First-principles data

Crystal; Space group; Theory; V/N [A^3/atom]; experimental value
tetragonal SrPd₄Si₄; P4₂/nmc, tetragonal; DFT (r2SCAN); 16.9; -
hexagonal Y₂Ir₃Ge; P6₃/mmc, hexagonal; DFT (r2SCAN); 17.8; -
CuScSe2; P3m1; DFT (r2SCAN); 20.9; -
Eu2Pd2In; C2/c; DFT (r2SCAN); 24.1; -
orthorhombic MnPdAs₂; Pmn2₁, orthorhombic; DFT (r2SCAN); 17.3; -
Sr5Al9; R-3m; DFT (r2SCAN); 25.2; volume 25.47 Å³/atom (diffraction)
TaPdAl2; P4/mmm; DFT (r2SCAN); 15.3; -
orthorhombic Ba₃NiZn₂; Pnma, orthorhombic; DFT (r2SCAN); 35.3; -
orthorhombic PaPu₂F₁₁; Ibam, orthorhombic; r2SCAN+U; 18.1; -
orthorhombic La₇Ir₂Sn₂; Imm2, orthorhombic; DFT (r2SCAN); 31.2; -
monoclinic BiCu₆S₆; Cm, monoclinic; DFT (r2SCAN); 18.5; -
Li2MnV2S6; C2/m; DFT (r2SCAN); 17.1; -
KPuTeSe; R3m; r2SCAN+rVV10; 33.2; -
Ru2TiGe; Fm-3m; DFT (r2SCAN); 13.8; -
triclinic C₁₃H₁₄BrN₃O₂; P1̄, triclinic; r2SCAN+rVV10; 9.8; -
monoclinic Sn₂SiSe₄; P2₁/m, monoclinic; r2SCAN+rVV10; 27.1; -